PET-OMat-S (machine-learned potential) gives Hf2ZrCN2 (I4mm) a lowest Γ-point phonon frequency excluding acoustic modes (imaginary reported as negative) of 128.8 cm^-1.

r²SCAN predicts that Be3Cd5S8 (R3m) has a lowest Γ-point phonon frequency excluding acoustic modes (imaginary reported as negative) of 21.64 cm^-1, a mean phonon thermal conductivity κ_ph at a temperature of 300 K of 2.440 W m-1 K-1, a 300 K lattice thermal conductivity (LTC) transverse to the c axis of 2.408 W m-1 K-1 and an isotropic average of the lattice thermal conductivity tensor at 300 K in the absence of isotopic disorder of 2.475 W m-1 K-1.

GGA-PBEsol predicts that MgTaZn (P4/nmm) has a lowest Γ-point phonon frequency excluding acoustic modes (imaginary reported as negative) of 48.54 cm^-1.

r²SCAN gives ZnAl2SnN4 (I-4) a lowest Γ-point phonon frequency excluding acoustic modes (imaginary reported as negative) of 173.6 cm^-1.

GGA-PBEsol predicts that KIrS2 (R3m) has a lowest Γ-point phonon frequency excluding acoustic modes (imaginary reported as negative) of 104.7 cm^-1, an average high-frequency dielectric constant of 8.951 and a zero-frequency electronic refractive index (directional average) of 2.992.

PET-OMat-S (machine-learned potential) predicts that MgCd3STe3 (R3m) has a lowest Γ-point phonon frequency excluding acoustic modes (imaginary reported as negative) of 23.21 cm^-1.

Stillinger-Weber (force field) gives HgCd4SeTe4 (R3m) ((0001) in-plane biaxial strain of +1.5%, no out-of-plane cell relaxation) a lowest Γ-point phonon frequency excluding acoustic modes (imaginary reported as negative) of 28.17 cm^-1.

PET-MAD-S 1.6 (machine-learned potential) predicts that ScZr2Al (I4/mmm) has a lowest Γ-point phonon frequency excluding acoustic modes (imaginary reported as negative) of 82.84 cm^-1.

Experimentally, unstrained CuAlO2 (R-3m) has an electronic permittivity of 5.1 (single crystal, in the basal plane, fit to refractive-index dispersion from interference fringes). r²SCAN predicts that 3R-copper aluminum oxide (under uniaxial strain of -0.8% in the [11-20] direction) has a lowest Γ-point phonon frequency excluding acoustic modes (imaginary reported as negative) of 157.1 cm^-1, an average high-frequency dielectric constant of 5.271 and a zero-frequency electronic refractive index (directional average) of 2.296.

GGA-PBEsol predicts that alpha′-Ag3In (Pm-3m) (+1.12% shear strain between [001] and [110]) has a lowest Γ-point phonon frequency excluding acoustic modes (imaginary reported as negative) of 96.75 cm^-1.

PET-OMat-S (machine-learned potential) predicts that MgIr2Ga (P4/mmm) has a lowest Γ-point phonon frequency excluding acoustic modes (imaginary reported as negative) of 83.03 cm^-1.

r²SCAN predicts that In2Al5Sb4As3 (R3m) has a lowest Γ-point phonon frequency excluding acoustic modes (imaginary reported as negative) of 28.36 cm^-1.

MACE-MPA-0 (machine-learned potential) gives Mg3SnO (Pm-3m) a lowest Γ-point phonon frequency excluding acoustic modes (imaginary reported as negative) of 145.7 cm^-1.

GGA-PBEsol gives Au2GaSb (R-3m) a lowest Γ-point phonon frequency excluding acoustic modes (imaginary reported as negative) of 73.82 cm^-1.

LDA gives In5P4As (I-4m2) a lowest Γ-point phonon frequency excluding acoustic modes (imaginary reported as negative) of 47.30 cm^-1.

r²SCAN gives CrTiCN (R3m) (external pressure of 7.5 GPa) a lowest Γ-point phonon frequency excluding acoustic modes (imaginary reported as negative) of 216.8 cm^-1.

r²SCAN predicts that CaLiSn (I4/mmm) has a lowest Γ-point phonon frequency excluding acoustic modes (imaginary reported as negative) of 67.66 cm^-1.

GGA-PBEsol gives delafossite CuGaO2 (R-3m) (+0.8% uniaxial strain along [0001]) a lowest Γ-point phonon frequency excluding acoustic modes (imaginary reported as negative) of 130.5 cm^-1, an average high-frequency dielectric constant of 5.967, a zero-frequency electronic refractive index (directional average) of 2.443 and a birefringence Δn (n_e − n_o) of -0.286.

CHGNet 0.3.0 (machine-learned potential) gives MnCo2Al (Fm-3m) a lowest Γ-point phonon frequency excluding acoustic modes (imaginary reported as negative) of 162.8 cm^-1.

r²SCAN predicts that MgY3N (Pm-3m) has a lowest Γ-point phonon frequency excluding acoustic modes (imaginary reported as negative) of 117.5 cm^-1.

HSE06+D3 gives Se2S (C2) a lowest Γ-point phonon frequency excluding acoustic modes (imaginary reported as negative) of 84.53 cm^-1.

GFN1-xTB (tight binding) predicts that W3MoS5Se3 (P3m1) (remark: doubtful: it relaxed to a cell whose proportions differ from the given one's by over 8%) has a lowest Γ-point phonon frequency excluding acoustic modes (imaginary reported as negative) of 14.98 cm^-1.

HSEsol predicts that CaNb2O6 (C2/m) has a lowest Γ-point phonon frequency excluding acoustic modes (imaginary reported as negative) of 148.8 cm^-1.

HSE gives TlSnI3 (thallium tin triiodide) (R-3) a lowest Γ-point phonon frequency excluding acoustic modes (imaginary reported as negative) of 17.80 cm^-1.